Within PBEsol+D3(BJ), the (11-20) surface of CaBe2As2 (P-3m1) (d_slab = 7.7 Å) is found to have an E_vac − E_VBM of 4.1 eV.

Within DFT-PBEsol, a two-dimensional structure of ordered PtPdSe2Te1.5S0.5 (remark: doubtful) is found to have an EA of 3.9 eV.

Within MACE-MPA-0 (machine-learned potential), SrFePdGe2 (I-4m2) is found to have a Hill shear modulus of 36.91 GPa, a Young's modulus (Voigt–Reuss–Hill average) of 94.14 GPa, a C11 of 127.3 GPa, a C12 of 21.80 GPa, a C13 of 57.60 GPa and a C33 of 100.6 GPa.

TiTaNbC3 (P3m1) was studied in DFT-PBE (remark: doubtful: it includes the strain energy of another functional's geometry), where its formation enthalpy equals -0.7 eV per atom.

TiW4 (Fmmm) was studied in DFT-PBEsol, where its a-axis lattice constant equals 3.143 Å, its b lattice parameter equals 4.475 Å, its lattice constant c equals 22.27 Å, its calculated density equals 16.61 g cm⁻³, its mean nearest-neighbour (NN) spacing equals 2.721 Å and its smallest interatomic separation equals 2.718 Å.

Within PET-OMat-S (machine-learned potential), substitutional Bi on the Sn site in TiSnS2Se2 (P3m1) (1/4 substitution) (remark: doubtful: it includes the strain energy of another functional's geometry) is found to have a ΔE_sub of 1.3 eV.

Cs3AgCl4 (Pm-3m) was studied in MACE-MPA-0 (machine-learned potential), where its Hill shear modulus equals 4.78 GPa, its Young's modulus (Voigt–Reuss–Hill average) equals 12.63 GPa, its highest zone-center phonon frequency of the computed cell equals 130.3 cm-1, its isotropic Poisson ratio (VRH) equals 0.322, its longitudinal sound speed in the polycrystalline material equals 2.298 km s⁻¹ and its polycrystalline transverse sound velocity equals 1.176 km s⁻¹.

Within SevenNet-l3i5 (machine-learned potential), the (11-20) surface of InN (d_slab = 7.1 Å) is found to have a surface energy of 1.2 J m-2.

Within PBE+D3(BJ), a two-dimensional structure of MoReSe4 (Cm) (1L) is found to have a formation enthalpy of -0.3 eV per atom.

Within DFT-PBE, the (10-10) surface of Hf2NbN3 (P-3m1) (5.5 Å film) is found to have a mean nearest-neighbour (NN) spacing of 2.068 Å, a distance between the top and bottom atomic planes of the slab of 4.279 Å and a smallest interatomic separation of 1.960 Å.

Within DFT-r2SCAN, the (001) surface of Al2Cu (P2/m) (d_slab = 6.6 Å) is found to have a work function of 4.3 eV.

ordered Hf0.5Ti0.5Si0.5Ge0.5O4 (I-4m2) was studied in DFT-PBE, where its C33 equals 388.7 GPa, its C44 equals 95.20 GPa, its highest zone-center phonon frequency of the computed cell equals 992.9 cm-1, its mixing energy relative to HfTiSi2O8 and HfTiGe2O8 in the I-4m2 structure equals -4.193 meV/atom, its isotropic Poisson ratio (VRH) equals 0.308 and its longitudinal sound speed in the polycrystalline material equals 7.582 km s⁻¹.

Within BLYP, skutterudite LaRu4P12 is found to have a DOS within ~0.4 eV of EF of 0.240 states/eV per atom.

C substituting for N (next to 6 Zr) in Hf3Zr4N7 (P-1) (1 in 14) was studied in DFT-r2SCAN, where its ΔE_sub equals 1.3 eV.

Neutral Ga on the In site in ordered In0.5Ga0.5N (P3m1) (supercell of 36 atoms) was studied in DFT-PBEsol, where its computed energy gap between occupied and unoccupied states equals 0.374 eV.

ordered NiP0.5As0.5 (P-6m2) was studied in PET-OMat-S (machine-learned potential), where its min. optical phonon freq. at Γ (imag. as negative) equals 122.1 cm-1.

Within DFT-r2SCAN, the (11-20) surface of Ga2NAs (R3m) (d_slab = 5.4 Å) (remark: doubtful: it includes the strain energy of another functional's geometry) is found to have a surface energy of 0.5 J m-2.

Bi substituting for Si in Ge5Si (P21) (1 in 4) was studied in DFT-PBE (remark: doubtful: it includes the strain energy of another functional's geometry), where its ΔE_sub equals 0.9 eV.

Within rev-vdW-DF2, substitutional Br on the S site in 2H-TaS2 (1/16 substitution) (remark: doubtful: it includes the strain energy of another functional's geometry) is found to have a ΔE_sub of -0.2 eV.

Within PBE+D3(BJ), Fe2AsCl (P4mm) is found to have a net magnetization of 1.2 μ_B/atom.

Na8Tl2Cl7FBr2 (Pm) was studied in DFT-PBEsol, where its CBM effective mass equals 1.10 m0.

Within optB86b-vdW, ordered In0.5Ga0.5S0.5Se0.5 (R3m) is found to have a directional harmonic mean hole mass ⟨1/mh*⟩⁻¹ of 0.263 m0.

Experiment gives WSi2 (I4/mmm) a work function of 4.7 eV (300 K). The (11-20) surface of hexagonal WSi2 (P6222) (9.9 Å film) was studied in HSEsol, where its work function equals 4.8 eV.

A (10-10) film of GaAs (about 10 Å thick, with Sb for the outermost As) was studied in HSE06@PBE, where its computed VBM–CBM gap equals 0.8 eV.

A neutral Hf vacancy defect (7-fold site) in a sheet of ordered HfTe1.5S1.5 (with +1% equibiaxial in-plane strain applied to a 32-atom cell) was studied in DFT-PBEsol, where its work function equals 4.8 eV.

Experiment gives NiFe (P4/mmm) a volume of 11.49 Å³/atom (diffraction). Within CHGNet 0.3.0 (machine-learned potential), NiFe (P2/m) is found to have a cell volume per atom of 11 Å³/atom.

SnGe4CSi14 (P1) was studied in r2SCAN+SOC, where its directional harmonic mean hole mass ⟨1/mh*⟩⁻¹ equals 0.219 m0.

Within PBE+rVV10L, ordered Sn0.125Ge0.125Si0.75C (Cm) (remark: doubtful: it includes the strain energy of another functional's geometry) is found to have a mixing energy relative to SnSi3C4 and GeSi3C4 in the R3m structure of 1.188 meV/atom.

A two-dimensional structure of ordered SnS1.25Se0.75 (Pm) (1L) was studied in DFT (LDA) (remark: doubtful), where its E_vac − E_VBM equals 6.3 eV.

Within DFT-r2SCAN, Hf3CN2 (C2/c) is found to have an a-axis lattice constant of 5.598 Å, a b lattice parameter of 9.680 Å and a lattice constant c of 5.593 Å.

Within PBE+D3(BJ), a neutral Ba vacancy defect in matlockite-type BaFCl (pure-element reservoirs, 24-atom supercell) (remark: doubtful: it includes the strain energy of another functional's geometry) is found to have an E_form of 11.6 eV.

A sheet of PdNb2Se3S3 was studied in PW91 (remark: doubtful), where its work function equals 5.2 eV.